{"compound": "KBSe₂", "space_group": "#70", "system": "compare: mixture", "method": "RPBE", "volume in RPBE [Å³ per atom]": 29.08, "formation energy in RPBE [eV per atom]": -0.584}
{"compound": "NiCu₅Al₆", "space_group": "#164", "system": "compare: mixture", "method": "RPBE", "volume in RPBE [Å³ per atom]": 13.45, "formation energy in RPBE [eV per atom]": -0.240}
{"compound": "Ni3In2Se2", "space_group": "R-3m", "system": "compare: mixture", "method": "RPBE", "volume in RPBE [Å³ per atom]": 18.38, "formation energy in RPBE [eV per atom]": -0.266}
{"compound": "strontium metaborate", "space_group": "#60", "system": "compare: structure", "expt.": "volume = 12.26 Å³/atom (293 K, diffraction)", "method": "RPBE", "volume in RPBE [Å³ per atom]": 13.39, "formation energy in RPBE [eV per atom]": -2.589}
{"compound": "BaCu₂Sn₂", "space_group": "#12", "system": "compare: mixture", "method": "RPBE", "volume in RPBE [Å³ per atom]": 25.77, "formation energy in RPBE [eV per atom]": -0.330}
{"compound": "IrTe", "space_group": "#194", "system": "compare: mixture", "expt.": "volume = 18.09 Å³/atom (diffraction)", "method": "RPBE", "volume in RPBE [Å³ per atom]": 21.06, "formation energy in RPBE [eV per atom]": 0.133}
{"compound": "SrCu₃Si", "space_group": "#129", "system": "compare: elements", "method": "RPBE", "volume in RPBE [Å³ per atom]": 18.65, "formation energy in RPBE [eV per atom]": -0.199}
{"compound": "Ti₂B₂O", "space_group": "#187", "system": "compare: mixture", "method": "RPBE", "volume in RPBE [Å³ per atom]": 9.38, "formation energy in RPBE [eV per atom]": -1.508}